Calculations on Ag1 In1 Sn1 (space group No. 12) (uniaxially strained by -1% along [001]) with HSE06 hybrid DFT (remark: doubtful: it relaxed to a cell whose proportions differ from the given one's by over 8%) yield a calculated VBM–CBM gap of 0.00 eV.
With r²SCAN-L, we obtain for B3 W2 (space group No. 44) ((100)-plane biaxial strain: +1%, cell clamped out of plane) an electronic DOS in a window of about ±0.2 eV centered on the Fermi energy of 0.270 states/eV per atom.
Calculations on Bi2 Pd3 Se2 (space group No. 12) (uniaxially strained by -1.5% along [001]) with GGA-PBEsol yield a calculated VBM–CBM gap of 0.00 eV. In experiments on unstrained Bi2 Pd3 Se2 (C2/m), the band gap is 0 eV (a metal, no gap).
With r2SCAN meta-GGA, we obtain for Cd1 Hg2 Mg1 Se4 (space group No. 42) a V/N of 28.6 Å³/atom.
With OFR2, we obtain for Cd1 Ni5 P1 (space group No. 123) a formation energy from the elements of -0.20 eV per atom.
Calculations on VMnIrRh (space group Pmmm) with optB88-vdW (remark: doubtful) yield an electronic DOS in a window of about ±0.2 eV centered on the Fermi energy of 0.837 states/eV per atom, a mean carrier speed at the Fermi energy of 4.231 10⁵ m/s, a near-E_F spin polarization of -31.69 % and a max. atomic spin moment m_s of 2.095 μ_B.
With r2SCAN meta-GGA, we obtain for Ag2 Cu4 Ni1 (space group No. 160) (remark: doubtful) a max. atomic spin moment m_s of 0.452 μ_B.
Calculations on Se3 Te5 Ti3 V1 (space group No. 156) with HSE06 hybrid DFT yield a net magnetic moment μ of 0.09 μB/atom.
With r2SCAN meta-GGA, we obtain for Co5 Pt4 (space group No. 139) a V/N of 13.0 Å³/atom.
With EAM (force field), we obtain for Fe7Au9 (space group I4/mmm) (remark: not the ground state; doubtful: it relaxed to a cell whose proportions differ from the given one's by over 8%) a lowest optical-branch frequency at the BZ center (negative for an imaginary mode) of 45.51 1/cm.
With GGA-PBEsol, we obtain for In2 Ru1 (space group No. 123) a V/N of 20.7 Å³/atom.
With SevenNet-0 (machine-learned potential), we obtain for Fe1 Ga1 Ir2 (space group No. 225) (at 6 GPa) a V/N of 13.6 Å³/atom.